Simulation summary

Crystal & Symmetry & Case & Method & Remark & Highest-frequency Γ mode without LO–TO splitting [cm⁻¹] & measured \\
\hline
NiCu2Li & P4/mmm & on the lattice of NiCu2Zn & PET-OMat-S (machine-learned potential) & without LO-TO splitting & 412 & - \\
TiTaSiGe & #25 & - & PET-OMAD-S (machine-learned potential) & without LO-TO splitting & 422 & - \\
B2 YZn & - & biaxially strained by +2% in the (111) plane, cell otherwise fixed & GGA-PBE & without LO-TO splitting & 149 & - \\
AgSbS$_{2}$ & #160 & - & MACE-MPA-0 (machine-learned potential) & without LO-TO splitting & 338 & - \\
zinc-blende AlP & F-43m & +2.25% biaxial strain in the (001) plane, other dimensions held & RPBE & without LO-TO splitting & 398 & unstrained AlP (F-43m): zone-centre TO phonon = 54.6 meV (300 K) \\
WMoS3Se & P3m1 & at 2 GPa & PBE+D3(BJ) & without LO-TO splitting & 448 & - \\
Ge$_{2}$Sc$_{2}$O$_{5}$ & #164 & - & rVV10 & without LO-TO splitting & 517 & - \\
LaHf$_{2}$Zr & #25 & - & GGA-PBE & without LO-TO splitting & 133 & - \\
ordered InP$_{0.25}$As$_{0.25}$Sb$_{0.5}$ & #6 & - & PET-OMat-S (machine-learned potential) & without LO-TO splitting & 280 & - \\
ordered AlP$_{0.5}$Sb$_{0.5}$ & #160 & -0.5% biaxial strain parallel to (10$\bar{1}$0) & PET-OMAD-S (machine-learned potential) & without LO-TO splitting & 414 & - \\
chalcopyrite AgInS2 & I-42d & -2% biaxial strain in the (110) plane & GGA-PBEsol & without LO-TO splitting & 320 & - \\
ordered Hf$_{0.5}$Ti$_{0.5}$B & #166 & - & PET-OMAD-S (machine-learned potential) & without LO-TO splitting & 525 & - \\
Ba$_{2}$TiNbO$_{6}$ & #123 & at 2.5 GPa & GGA-PBEsol & without LO-TO splitting & 616 & - \\
Bi2Te2Se & R-3m & -3% biaxial strain in the (0001) plane & GFN1-xTB (tight binding) & without LO-TO splitting & 186 & unstrained Bi2Te2Se (ordered tetradymite, quintuple layers Te-Bi-Se-Bi-Te, R-3m): highest zone-centre phonon = 154.6 cm⁻¹ (single crystal, 10 K, Raman scattering) \\
CoNi$_{3}$Si$_{8}$ & #47 & -2% biaxial strain parallel to (001) & GGA-PBE & without LO-TO splitting & 443 & - \\
Li$_{2}$ZnAl & #225 & - & GGA-PBE & without LO-TO splitting & 379 & - \\
LiHgSi$_{12}$ & #191 & - & r²SCAN & without LO-TO splitting & 584 & - \\
A-type Y2O3 & P-3m1 & - & CHGNet 0.3.0 (machine-learned potential) & without LO-TO splitting & 482 & Y2O3 (Ia-3): highest zone-centre phonon = 592 cm⁻¹ (powder, Raman) \\
CdPdAl$_{2}$ & #225 & - & GGA-PBEsol & without LO-TO splitting & 212 & - \\
ordered Mg$_{1.5}$Zn$_{0.5}$SiO$_{4}$ & #166 & - & SevenNet-0 (machine-learned potential) & without LO-TO splitting & 804 & - \\
NbN & #225 & - & GGA-PBE & without LO-TO splitting & 375 & - \\
rock-salt ScN & #225 & +3% biaxial strain parallel to (111) & PET-MAD-S 1.6 (machine-learned potential) & without LO-TO splitting & 317 & ScN (Fm-3m): highest zone-centre phonon = 340.7 cm⁻¹ (film, spectroscopic ellipsometry) \\
ordered In$_{0.5}$Ga$_{0.5}$P$_{0.5}$Sb$_{0.5}$ & #25 & biaxially strained by +2% in the (001) plane, cell otherwise fixed & GGA-PBEsol & without LO-TO splitting & 285 & - \\
SnSb & #191 & at 6 GPa & GGA-PBEsol & without LO-TO splitting & 167 & - \\